AlCuMg (Imma, #74), external pressure of 10 GPa | r2SCAN+D3(BJ)-ATM | cell volume per atom 14.1 Å^3/atom
Cd4S5Te2Zn3 (R3m, #160), +0.5% (0001) biaxial strain | GGA-PBEsol | cell volume per atom 24.8 Å^3/atom
AsCdNTh (R-3m, #166), uniaxial strain ∥ [11-20]: -1.5% | revPBE0+SOC | cell volume per atom 20.9 Å^3/atom
AgAlCu2 (P4mm, #99) | vdW-DF2 | cell volume per atom 15.2 Å^3/atom
C3Ca3Se (Cmmm, #65), uniaxial strain ∥ [010]: +1% | HSE | cell volume per atom 21.2 Å^3/atom
cubic CaO3Si perovskite (Pm-3m, #221), +3% (110) biaxial strain | optPBE-vdW | cell volume per atom 9.9 Å^3/atom; vs experiment: unstrained CaO3Si (P-1): volume = 12.18 Å³/atom (diffraction)
Cd3HgSTe3 (Pm, #6), external pressure of 6 GPa | Stillinger-Weber (force field) | cell volume per atom 28.1 Å^3/atom
CdO6PtSn2 (Cmmm, #65), uniaxial strain ∥ [001]: +0.75% | TM | cell volume per atom 12.8 Å^3/atom